{"formula": "As1 Cu1 Sn1", "sg": "P6_3mc, no. 186", "xc": "HSEsol", "N(E) within ~0.2 eV of E_F [states/eV per atom]": 0.280}
{"formula": "In1 Ru3 Zr2", "sg": "P4/mmm, no. 123", "xc": "HISS+SOC", "N(E) within ~0.2 eV of E_F [states/eV per atom]": 0.322}
{"formula": "Al3 Mo1", "sg": "P6_3/mmc, no. 194", "xc": "rSCAN", "N(E) within ~0.2 eV of E_F [states/eV per atom]": 0.683}
{"formula": "La2 O1 Pt2 Y2", "sg": "I4/mmm, no. 139", "xc": "HISS", "remark": "doubtful: the average over energy may be far from the value at the Fermi level itself, and can even change the other way", "N(E) within ~0.2 eV of E_F [states/eV per atom]": 0.558}
{"formula": "Ga1 Pd1", "sg": "Pm-3m, no. 221", "xc": "MS-PBEl", "N(E) within ~0.2 eV of E_F [states/eV per atom]": 0.339, "average Fermi velocity [10⁵ m/s]": 8.868}
{"formula": "Li1 Ta2", "sg": "P2_1/m, no. 11", "case": "at p = 15 GPa", "xc": "DFT (LDA)", "N(E) within ~0.2 eV of E_F [states/eV per atom]": 0.773}
{"formula": "Cu1 Nb1 Rh1", "sg": "I4mm, no. 107", "xc": "DFT-HSE06", "N(E) within ~0.2 eV of E_F [states/eV per atom]": 0.590, "average Fermi velocity [10⁵ m/s]": 3.300}
{"formula": "Co1 Ga1 Mn2", "sg": "F-43m, no. 216", "case": "+2.4% (001) biaxial strain", "xc": "mBEEF", "N(E) within ~0.2 eV of E_F [states/eV per atom]": 0.368, "average Fermi velocity [10⁵ m/s]": 4.801, "electron spin polarization in an energy window around E_F [%]": 26.25, "largest single-site spin moment (m_max) [μ_B]": 3.642, "energy relative to the unstrained structure [meV atom⁻¹]": 3.423, "average in-plane stress (tensile positive) [GPa]": 1.627}
{"formula": "Ga2 In2 N5 Ti1", "sg": "R3m, no. 160", "xc": "rev-vdW-DF2", "N(E) within ~0.2 eV of E_F [states/eV per atom]": 0.254, "electron spin polarization in an energy window around E_F [%]": -2.43, "largest single-site spin moment (m_max) [μ_B]": 0.439}
{"formula": "PdCoO2 delafossite", "experiment": "plasma energy 0.285 eV (single crystal, along c, 295 K, polarized reflectance), plasma energy 4.13 eV (in the basal plane, Drude-Lorentz fit to infrared conductivity)", "xc": "DFT-r2SCAN", "N(E) within ~0.2 eV of E_F [states/eV per atom]": 0.122, "Drude ħω_p (rms average over x, y and z) [eV]": 3.776, "intraband plasma energy for polarisation parallel to the basal plane [eV]": 4.621, "⟨ρλ⟩ (orientational average) [10⁻¹⁶ Ω m²]": 23.22, "basal-plane resistivity scaling figure of merit (ρ_0λ) [10⁻¹⁶ Ω m²]": 15.51}
{"formula": "Ti1 Zn4 Zr1", "sg": "F-43m, no. 216", "case": "+2.25% (001) biaxial strain", "xc": "rVV10", "N(E) within ~0.2 eV of E_F [states/eV per atom]": 0.708, "electron spin polarization in an energy window around E_F [%]": -23.16, "largest single-site spin moment (m_max) [μ_B]": 1.023}
{"formula": "Ba1 Ca1 Ni2 Si2", "sg": "P4mm, no. 99", "xc": "DFT-PBEsol", "N(E) within ~0.2 eV of E_F [states/eV per atom]": 0.713, "Hill shear modulus [GPa]": 21.42, "polycrystalline Young's modulus (Hill) [GPa]": 51.22, "single-crystal elastic constant C11 [GPa]": 103.1, "single-crystal elastic constant C12 [GPa]": 2.88, "single-crystal elastic constant C13 [GPa]": 20.22}
{"formula": "Ga1 Ru1 Sc1", "sg": "P-62m, no. 189", "xc": "DFT-r2SCAN", "N(E) within ~0.2 eV of E_F [states/eV per atom]": 0.511}
{"formula": "Ga3 Mo1 Nb1 Ti3", "sg": "P4mm, no. 99", "xc": "optB86b-vdW", "N(E) within ~0.2 eV of E_F [states/eV per atom]": 1.096}
{"formula": "β-ditantalum hydride", "sg": "C222, no. 21", "xc": "SCAN", "N(E) within ~0.2 eV of E_F [states/eV per atom]": 0.487, "average Fermi velocity [10⁵ m/s]": 5.583}
{"formula": "Co1 Ni3 Pd2", "sg": "P3m1, no. 156", "xc": "TASK", "N(E) within ~0.2 eV of E_F [states/eV per atom]": 1.231, "electron spin polarization in an energy window around E_F [%]": -72.50, "largest single-site spin moment (m_max) [μ_B]": 2.031}